{"compound": "GeSi7", "space_group": "Pmma", "method": "DFT (PBEsol)", "calculated max. energy gap near EF [eV]": 0.384, "calculated energy gap between occupied and unoccupied states [eV]": 0.384}
{"compound": "Ga4 In4 S1 Se7", "space_group": "P1", "system": "neutral missing Se atom (site 7 of 7), simulation box of 32 atoms", "method": "HSE06+D3(BJ)", "calculated max. energy gap near EF [eV]": 0.972, "calculated energy gap between occupied and unoccupied states [eV]": 0.972}
{"compound": "Cu2CdGeTe4", "space_group": "I-42m", "method": "HSEsol", "remark": "doubtful", "calculated max. energy gap near EF [eV]": 0.725}
{"compound": "1T-PtS2", "space_group": "P-3m1", "method": "GLLB-SC", "calculated max. energy gap near EF [eV]": 0.839, "calculated energy gap between occupied and unoccupied states [eV]": 0.839, "observed": "band gap = 0.95 eV"}
{"compound": "In3Ga2As2Sb3", "space_group": "F222", "system": "Zn substituting for In (next to 4 As), 1 in 9", "method": "HSE06 hybrid DFT", "calculated max. energy gap near EF [eV]": 0.242, "calculated energy gap between occupied and unoccupied states [eV]": 0.000}
{"compound": "Ge1 In2 Mn1 O6", "space_group": "R3", "method": "PBE0", "remark": "doubtful", "calculated max. energy gap near EF [eV]": 2.512}
{"compound": "Mg5P8", "space_group": "C2/m", "system": "Be substituting for Mg (site 3 of 3), 1 in 20", "method": "HSE06 hybrid DFT", "calculated max. energy gap near EF [eV]": 1.160, "calculated energy gap between occupied and unoccupied states [eV]": 1.160}
{"compound": "tetragonal BaTiO3", "space_group": "P4mm", "system": "Hf substituting for Ti, 12.5% Hf", "method": "DFT (PBEsol)", "calculated max. energy gap near EF [eV]": 1.969, "calculated energy gap between occupied and unoccupied states [eV]": 1.969, "observed": "undoped BaTiO3 (perovskite, P4mm): band gap = 3.22 eV"}
{"compound": "Mg1 O2 Zn1", "space_group": "P-421m", "method": "B3LYP", "calculated max. energy gap near EF [eV]": 3.999, "calculated energy gap between occupied and unoccupied states [eV]": 3.999, "observed": "Mg1 O2 Zn1 (alloy, P63mc): band gap = 4.5 eV (film)"}
{"compound": "CoGeTe", "space_group": "Pbca", "method": "r2SCAN meta-GGA", "calculated max. energy gap near EF [eV]": 0.246, "calculated energy gap between occupied and unoccupied states [eV]": 0.246, "observed": "band gap = 0.6 eV (orthorhombic, approximate)"}
{"compound": "S7 Te1 W4", "space_group": "Pm", "method": "r2SCAN+D3(BJ)", "calculated max. energy gap near EF [eV]": 0.904, "calculated energy gap between occupied and unoccupied states [eV]": 0.904}
{"compound": "TaIrSi", "space_group": "F-43m", "method": "evGW0@r2SCAN", "calculated max. energy gap near EF [eV]": 1.285, "calculated energy gap between occupied and unoccupied states [eV]": 1.285}
{"compound": "H2NiC2N4", "space_group": "Pnnm", "system": "Bi substitutional on Ni, 1 out of 4", "method": "TPSS", "remark": "doubtful", "calculated max. energy gap near EF [eV]": 1.075}
{"compound": "Al2 Ga1 In1 P4", "space_group": "I-42m", "system": "Zn substitutional on Al, 1 out of 16", "method": "MS0", "calculated max. energy gap near EF [eV]": 2.122, "calculated energy gap between occupied and unoccupied states [eV]": 0.000}
{"compound": "Al3 As4 In2 Sb1", "space_group": "I-4m2", "method": "HSE06 hybrid DFT", "calculated max. energy gap near EF [eV]": 1.357, "calculated energy gap between occupied and unoccupied states [eV]": 1.357}
{"compound": "Ge2 Si5 Sn1", "space_group": "I-42m", "system": "neutral Si-on-Ge antisite defect, simulation box of 32 atoms", "method": "HSE06 hybrid DFT", "calculated max. energy gap near EF [eV]": 1.072, "calculated energy gap between occupied and unoccupied states [eV]": 1.072}
{"compound": "N8 Sc5 Y3", "space_group": "Pm", "system": "neutral Y-on-Sc antisite defect (site 3 of 5), simulation box of 32 atoms", "method": "PBEsol0", "calculated max. energy gap near EF [eV]": 1.502, "calculated energy gap between occupied and unoccupied states [eV]": 1.502}
{"compound": "stannite Cu2HgSiTe4", "method": "r2SCANh", "calculated max. energy gap near EF [eV]": 0.830, "calculated energy gap between occupied and unoccupied states [eV]": 0.830}
{"compound": "Be1 Se2 Zn1", "space_group": "Pmc21", "method": "GW (G₀W₀@r2SCAN)", "calculated max. energy gap near EF [eV]": 3.708, "calculated energy gap between occupied and unoccupied states [eV]": 3.708}
{"compound": "Ba1 Pb2 S3", "space_group": "P-3m1", "method": "HSE06 hybrid DFT", "calculated max. energy gap near EF [eV]": 1.836, "calculated energy gap between occupied and unoccupied states [eV]": 1.836}
{"compound": "anatase TiO2", "space_group": "I41/amd", "system": "Sr substitutional on Ti, 1 out of 10", "method": "HSE06 hybrid DFT", "remark": "doubtful: the cell's symmetry or starting geometry may have kept it from a lower structure", "calculated max. energy gap near EF [eV]": 3.695, "calculated energy gap between occupied and unoccupied states [eV]": 3.695, "observed": "undoped TiO2 (anatase, I41/amd): band gap = 3.2 eV"}
{"compound": "N2 Sc4 Se3", "space_group": "C2/m", "system": "Ge substitutional on N, 1 out of 6", "method": "DFT (PBEsol)", "calculated max. energy gap near EF [eV]": 0.466, "calculated energy gap between occupied and unoccupied states [eV]": 0.000}
{"compound": "Sr2AuSb", "space_group": "Fm-3m", "method": "HSE06 hybrid DFT", "calculated max. energy gap near EF [eV]": 0.835, "calculated energy gap between occupied and unoccupied states [eV]": 0.835}
{"compound": "Ga3 In5 Se8", "space_group": "P3m1", "system": "Al substitutional on In (site 5 of 5), 1 out of 15", "method": "HSE06+D3(BJ)", "calculated max. energy gap near EF [eV]": 1.273, "calculated energy gap between occupied and unoccupied states [eV]": 1.273}
{"compound": "Sn2Pt2S5Se3", "space_group": "Pm", "method": "MGGAC", "calculated max. energy gap near EF [eV]": 1.223, "calculated energy gap between occupied and unoccupied states [eV]": 1.223}
{"compound": "Bi2 Mg1 O6", "space_group": "P42/mnm", "system": "Sb substitutional on Bi, Sb doping level: 25%", "method": "HSE06 hybrid DFT", "calculated max. energy gap near EF [eV]": 1.492, "calculated energy gap between occupied and unoccupied states [eV]": 1.492, "observed": "Bi2 Mg1 O6 (P42/mnm): optical gap = 1.8 eV (at an unstated temperature, on a degenerate n-type polycrystal)"}
{"compound": "Hf1 Pt1 S2 Se2", "space_group": "P-3m1", "method": "HSEsol", "calculated max. energy gap near EF [eV]": 0.900, "calculated energy gap between occupied and unoccupied states [eV]": 0.900}
{"compound": "Si7 Sn1", "space_group": "P2/m", "system": "Al substitutional on Si (site 5 of 7), 1 out of 28", "method": "mBEEF", "calculated max. energy gap near EF [eV]": 0.569, "calculated energy gap between occupied and unoccupied states [eV]": 0.000}
{"compound": "As2 Ca1 K2 Mg1", "space_group": "P-4m2", "system": "Se substitutional on As, 1 out of 8", "method": "r2SCAN+rVV10", "calculated max. energy gap near EF [eV]": 1.515, "calculated energy gap between occupied and unoccupied states [eV]": 0.000}
{"compound": "HP3-SiS2", "system": "Mn substitutional on Si, 1 out of 8", "method": "SCAN", "calculated max. energy gap near EF [eV]": 0.914, "calculated energy gap between occupied and unoccupied states [eV]": 0.000}
{"compound": "S1 Zn1", "space_group": "P3m1", "system": "Mg substitutional on Zn (site 5 of 8), 1 out of 24", "method": "HSE06 hybrid DFT", "calculated max. energy gap near EF [eV]": 3.352, "calculated energy gap between occupied and unoccupied states [eV]": 3.352, "observed": "undoped S1 Zn1 (phase not stated): band gap = 3.8 eV (298 K)"}
{"compound": "In2GaP3", "space_group": "Pmm2", "system": "neutral In vacancy (site 1 of 3), 24-atom cell", "method": "r2SCAN meta-GGA", "remark": "doubtful: the moment doesn't fit the electron count, so bands are partly filled on this k-mesh", "calculated max. energy gap near EF [eV]": 0.689, "calculated energy gap between occupied and unoccupied states [eV]": 0.000}